Calculated properties

As1 Br1 Cl2 Mn3 (Pm, No. 6), -1.5% biaxial strain in (010), no Poisson relaxation by DFT-r2SCAN => magnetic moment per atom 2.11 μ_B/atom
γ-TiCu (P4/nmm, No. 129) by DFT-r2SCAN => unit-cell parameter a 3.101 Å, cell parameter along the c axis 5.865 Å, theoretical density 6.560 g/cm^3, average nearest-neighbor distance ⟨d_NN⟩ 2.581 Å, smallest first-neighbour distance of titanium 2.622 Å, longest Ti–neighbour distance in the first coordination sphere 3.148 Å [experiment: a = 3.118, c = 5.921 Å (θ-CuTi); TiCu (amorphous): density = 6.25 g/cm³]
Fe2Co5Ni (I4/mmm) by DFT-r2SCAN => ΔH_f -0.05 eV/atom
tantalum pentoxide (P1̄, No. 2), same cell size and shape as V₂O₅ by HSE06+D3(BJ) (remark: doubtful) => conduction-band effective mass 1.65 m_e
As4 Ga1 In2 Sb1 (I4̄2m, No. 121) by MACE-MPA-0 (machine-learned potential) (remark: without LO-TO splitting) => highest Γ-point phonon frequency 212 cm⁻¹
Ca1 Cl4 Pb1 (C2/m, No. 12) by r2SCAN-L => calculated lowest direct bandgap 3.995 eV
C6H4S4 (P-1), at 2 GPa by PET-OMat-S+D3(BJ) (machine-learned potential) => average volume per atom 12.4 Å³/atom [experiment: C6H4S4 (P-1) at ambient pressure: volume = 14.46 Å³/atom (100 K, diffraction)]
C₃H₁₂AlN (R3m, No. 160), at a pressure of 3 GPa by DD-RSH-CAM => calculated lowest direct bandgap 8.863 eV
Al5 Sr2 Zn3 (P4̄m2, No. 115), (110) biaxial strain, ε = +1.5% by DFT-r2SCAN => calculated band gap E_g 0.00 eV
Mn1 Ni7 (R3̄m, No. 166) by DFT-PBEsol => compression modulus 215 GPa
Ce1 F6 K2 (P6̄2m, No. 189) by DFT-r2SCAN => calculated lowest direct bandgap 2.702 eV
Lu1 O6 Sc2 Y1 (P3̄m1, No. 164) by DFT-HSE06 => ΔH_f -3.73 eV/atom
Cr1 Mo1 N2 (P4/mmm, No. 123), at a pressure of 9 GPa by HSE03 (remark: doubtful: the run may have ended in a false, metastable or unconverged electronic or spin state) => largest single-site spin moment (m_max) 2.730 μB
ordered Mg₀.₂Zn₀.₈Se₀.₄Te₀.₆ (R3m, No. 160), uniaxially strained by -1% along [112̄0] by DFT-r2SCAN => average volume per atom 27.0 Å³/atom
Al1 Au1 Se4 Ti1 (I4̄, No. 82) by DFT-PBEsol => photon energy at which the absorption coefficient reaches 10 μm⁻¹ 1.299 eV, R(589 nm) 38.37 %, refractive index n (λ = 589 nm) 3.296, k (589 nm) 1.714, refractive index n (λ = 193 nm) 1.932, k (193 nm) 1.535
Ga1 Na1 O8 W2 (P3̄m1, No. 164) by DFT-HSE06 => ΔH_f -2.08 eV/atom
MoZn (I4/mmm), +1% biaxial strain in the (100) plane by r2SCAN+rVV10 => average volume per atom 14.9 Å³/atom
Ge4 Mn1 Ni3 Y2 (P4̄m2, No. 115) by PBEsol+DMFT => maximum dynamically screened moment of a d shell in the paramagnetic state 2.944 μB, max. instantaneous d moment 3.257 μB
Mo3 N1 P1 (Cmcm, No. 63) by BEEF-vdW => calculated band gap E_g 0.00 eV
In8 Pb3 (C2/m, No. 12) by DFT-r2SCAN (remark: doubtful: the k-mesh, or the interpolation on it, may be too coarse) => density of states N(E) averaged over approximately E_F ± 0.4 eV 0.415 states/eV per atom
magnesium silicon nitride (P6̄m2, No. 187) by PET-MAD-S 1.6 (machine-learned potential) (remark: doubtful: it includes the strain energy of another functional's geometry) => ΔH_f 0.37 eV/atom
ordered In₀.₆Al₀.₄P (C2/m, No. 12), (001) biaxial strain, ε = -1.2% by DFT-r2SCAN => longest Al–neighbour distance in the first coordination sphere 2.633 Å, (001) out-of-plane strain 0.930 %
La2 Mg2 O1 Sb2 (I4/mmm, No. 139) by r2SCAN+D3(BJ)-ATM => density of states N(E) averaged over approximately E_F ± 0.2 eV 0.544 states/eV per atom
Hg1 Pb5 Se6 (C2/m, No. 12) by DFT-HSE06 => calculated lowest direct bandgap 1.243 eV
vanadium oxydichloride (C2/m, No. 12), same cell size and shape as NbOCl₂ by DFT-HSE06 => calculated band gap E_g 1.40 eV
La1 Li2 Ni1 (Cmcm, No. 63) by PET-OMat-S (machine-learned potential) (remark: doubtful: it relaxed to a cell whose proportions differ from the given one's by over 8%) => ΔH_f -0.08 eV/atom
CuHgInTe3 (Cm) by DFT (LDA) => ΔH_f -0.20 eV/atom
Ni1 Ta4 (I4/m, No. 87), same cell size and shape as Ta₄Pd by MGGAC => density of states N(E) averaged over approximately E_F ± 0.2 eV 1.056 states/eV per atom
LiNbO3-type TiMnO₃, at a pressure of 7.5 GPa by LDA+U => largest single-site spin moment (m_max) 4.535 μB [experiment: TiMnO3 (R3c) at ambient pressure: ordered moment = 3.9 μB (for Mn, 2 K, neutron diffraction)]
NaAuTe2 (C2/m), -1% biaxial strain in the (001) plane by DFT-r2SCAN => calculated band gap E_g 0.00 eV
Ca1 Pb1 Te2 (P4/mmm, No. 123) by SG4 => elastic stiffness c33 113.7 GPa, elastic stiffness c44 12.44 GPa, Poisson's ratio (Voigt–Reuss–Hill average) 0.268, longitudinal sound velocity v_l (polycrystalline) 3.419 km s⁻¹, v_t (polycrystal) 1.925 km s⁻¹, elastic Debye temperature θ_D 200.2 K
Ca2CdTe3 (Immm), on the lattice of Ca2MgTe3 by RS-DDH => calculated band gap E_g 1.68 eV